* monoclinic Sb4AlGaN6 (No. 8): PBE average volume per atom 20 Å³ per atom
* orthorhombic Rb2TaNbO6 (No. 25): PBE (remark: doubtful: it includes the strain energy of another functional's geometry) E_f -2.5 eV atom⁻¹
* rhombohedral ScZnAlO4 (No. 160), (0001)-plane biaxial strain: -3%, cell clamped out of plane: HSE06+D3(BJ)-ATM calculated band-gap energy 5.3 eV
* orthorhombic InGaPAs (No. 25), +1% (100) biaxial strain: PET-MAD-S 1.6+D3(BJ) (machine-learned potential) (remark: without LO-TO splitting) highest phonon wavenumber at q = 0 (without LO–TO splitting) 320 cm^-1
* Cd2Zn2S3Te (P3m1): LDA E_f -0.6 eV atom⁻¹
* cubic Pt (No. 225), +2.4% (111) biaxial strain: BLYP calculated band-gap energy 0.0 eV [expt.: unstrained Pt (Fm-3m): band gap 0 eV (a metal, no gap)]
* CoPdSi4 (P4/mmm): PBE E_f -0.3 eV atom⁻¹
* monoclinic Bi5SbSe4Te5 (No. 8): PBE+D3(BJ) average volume per atom 31 Å³ per atom
* orthorhombic SnSi2Ge3 (No. 44): SevenNet-0 (machine-learned potential) E_f 0.0 eV atom⁻¹
* monoclinic ZrPtSe4 (No. 11): rev-vdW-DF2 (remark: doubtful) average electron effective mass 0.59 m_0
* Ni (Fm-3m): PBE C12 158.7 GPa, C44 132.1 GPa, highest spin moment of any atom 0.714 μB, Poisson's ratio (Voigt–Reuss–Hill average) 0.290, vL (polycrystal) 6.069 km/s, polycrystalline transverse sound velocity 3.298 km/s [expt.: C12 147.3 GPa (single crystal, 293 K, adiabatic), C44 124.2 GPa (fcc), ordered moment 0.6 μB (for Ni, reduced to saturation at 0 K), Poisson's ratio 0.31 (polycrystal, 295 K), longitudinal speed of sound 5814 m/s (293 K, unmagnetised, hard), transverse speed of sound 3 km/s (isotropic)]
* B3SbP4 (P-4m2): MACE-MPA-0 (machine-learned potential) lowest optical phonon frequency at Γ (imaginary shown as negative) -58.62 cm^-1
* tetragonal ZrNbN2 (No. 123): r2SCAN (remark: without LO-TO splitting) highest phonon wavenumber at q = 0 (without LO–TO splitting) 518 cm^-1
* B4 MgS: PBEsol (remark: without LO-TO splitting) highest phonon wavenumber at q = 0 (without LO–TO splitting) 339 cm^-1 [expt.: MgS (Fm-3m): highest zone-centre phonon 240 cm⁻¹ (infrared spectroscopy)]
* defect chalcopyrite CdGa2Se4: PBEsol calculated smallest direct gap 1.358 eV [expt.: smallest direct gap 2.5 eV (direct, photoconductivity)]
* orthorhombic InGa2Al2Sb5 (No. 44): SCAN (remark: doubtful: it includes the strain energy of another functional's geometry) E_f -0.2 eV atom⁻¹
* CuRuCoNi (F-43m): PBEsol E_f 0.3 eV atom⁻¹
* Fe2CO (R-3m), no spin: PBEsol D(E) averaged from about 0.4 eV below to about 0.4 eV above EF 1.490 states/eV per atom
* trigonal Sc2TeSe (No. 156): PBE+D3(BJ) average volume per atom 24 Å³ per atom
* CdMgSSe (Cm): PET-OMat-S (machine-learned potential) K0 49 GPa
* monoclinic Ga2AlBN4 (No. 8): PBE average electron effective mass 0.30 m_0
* GdTl3 (Pm-3m): PBE crystal density 11.52 g/cm3, average nearest-neighbour interatomic distance 3.399 Å, cell parameter a 4.806 Å, average distance from the Gd site to its 12 nearest neighbors 3.399 Å [expt.: a = 4.696 Å (AuCu3 type, X-ray diffraction)]
* hexagonal ScAl2N3 (No. 186), constrained to the GaAl2N3 lattice: PBEsol directionally averaged hole effective mass (harmonic mean) 1.669 m_0
* Zn2SSe (P3m1), -0.75% uniaxial strain along [11-20]: PBE average volume per atom 22 Å³ per atom
* PdPtSe2S2, free-standing 2D crystal, +2.25% uniaxial strain along the shortest lattice vector: SCAN conduction band minimum below the vacuum level 4.2 eV
* tetragonal Ta2W2TiC5 (No. 139): PBEsol D(E) averaged from about 0.2 eV below to about 0.2 eV above EF 0.366 states/eV per atom
* 8H-ZnS, ε_[0001] = +4.5%, uniaxial: PBE strain energy Es 14.12 meV/atom, uniaxial stress (+ tensile, − compressive) 4.982 GPa
* rhombohedral Ga13Ge2 (No. 166): PET-OMAD-S (machine-learned potential) average volume per atom 23 Å³ per atom
* CuZr (Cm), -1.5% biaxial strain in the (010) plane: PBE maximum distance from Cu to its first-shell neighbors 3.221 Å, out-of-plane strain normal to (010) 1.513 %
* tetragonal Ba2RuNbO6 (No. 123): rSCAN magnetic moment 0.1 μ_B/atom
* monoclinic Ge3C (No. 8): PET-OMat-S (machine-learned potential) K0 85 GPa
* PdNiGeSi (Pm): PET-OMat-S (machine-learned potential) (remark: without LO-TO splitting) highest phonon wavenumber at q = 0 (without LO–TO splitting) 364 cm^-1